Computed values

crystal  space group  case  measured  functional  remark  mean atomic volume [Å^3/atom]
Ag1 Au2 Na1 O2  Cmme  2 + 2 superlattice  -  SevenNet-l3i5 (machine-learned potential)  doubtful: it relaxed to a cell whose proportions differ from the given one's by over 8%  19.0
ordered Mg0.25Cd0.25Zn0.5O  P-4m2  1 + 1 superlattice  -  DFT (LDA)  -  12.4
ordered Al0.5Ga0.5Sb  P3m1  4 + 4 superlattice  -  DFT-r2SCAN  -  29.2
ZnHgHf2O6  R-3  2 + 2 superlattice  -  DFT-PBEsol  -  12.3
Be1 Br1 Cl1  Ima2  1 + 1 superlattice  -  r2SCAN+rVV10  -  24.1
O3 S1 Sr1  P21/m  -  -  MACE-MPA-0 (machine-learned potential)  -  15.2
SnSi2GeO8  P-4m2  1 + 1 superlattice  -  rigid-ion Morse (force field)  -  20.6
Mo1 Re1 W6  P2/m  1 + 1 superlattice  -  DFT-r2SCAN  -  15.7
Ba1 Cl1 F1  P4/nmm  -  volume = 23.25 Å³/atom (diffraction)  DFT-PBEsol  -  22.5
hcp Ir  P63/mmc  -  Ir (Fm-3m): volume = 14.15 Å³/atom (diffraction)  CHGNet 0.3.0 (machine-learned potential)  -  14.6
Co1 Pd1 Si2  Pmc21  -  -  DFT-PBE  -  13.3
ordered Cd0.5Zn0.5Se0.5Te0.25S0.25  P3m1  1 + 1 superlattice  -  DFT-PBEsol  -  25.7
Ge1 La1 Pt2 Si1  P4/nmm  -  -  MACE-MPA-0 (machine-learned potential)  -  19.2
Fe4 Mn1 Pd2 Pt1  Pmmm  1 + 1 superlattice  -  DFT-PBEsol  -  12.8
As2 Cd1  I4122  -  -  PET-OMAD-S (machine-learned potential)  -  24.8
Nb1 S1 Se1 Te2 W1  P3m1  2 + 2 superlattice  -  DFT (LDA)  -  21.8
ordered Mg0.5Zn0.5O  P-6m2  -  -  SevenNet-0 (machine-learned potential)  -  11.6
Hf2 K1 La1 O6  P4/mmm  -  -  DFT-PBEsol  -  13.6
A15 Nb3Ga  -  -  volume = 17.21 Å³/atom (diffraction)  DFT-PBE  -  17.4
AgPt  P4/mmm  1 + 1 superlattice  -  PW91  -  16.6
Cd1 La1 Li1 Sb2  Pmmm  -  -  DFT-r2SCAN  -  26.3
Ge2SnSiO8  P1  1 + 1 superlattice  -  MACE-MPA-0 (machine-learned potential)  -  17.0
ordered Hf0.5Ti0.5TaN2  Pmm2  1 + 1 superlattice  -  DFT-PBE  -  10.7
Co2 Cu1 Ni2 Pd1  P3m1  2 + 2 superlattice  -  DFT-PBE  -  12.0
Cd2 Pt1 Zn1  Pmm2  -  -  PET-MAD-S 1.6 (machine-learned potential)  -  17.3
CoNiSi4  P4/mmm  -  -  PET-OMat-S (machine-learned potential)  -  12.9
Zr2MoWGe4Si4  Pmm2  1 + 1 superlattice  -  PET-OMAD-S (machine-learned potential)  -  15.4
vacancy-ordered double perovskite Cs2SnCl6  Fm-3m  -  volume = 30.97 Å³/atom (diffraction)  DFT-PBEsol  -  30.7
Ta2W2CN  P2/m  -  -  PET-MAD-S 1.6 (machine-learned potential)  -  12.9
Li3 P1 Se4  I-42m  -  -  DFT-PBE  -  23.5
wurtzite CdS  P63mc  -  volume = 25.12 Å³/atom (diffraction)  DFT-PBE  -  26.0
H7 Hf2 O1 Zr2  Pm  2 + 2 superlattice  -  SevenNet-l3i5 (machine-learned potential)  -  9.8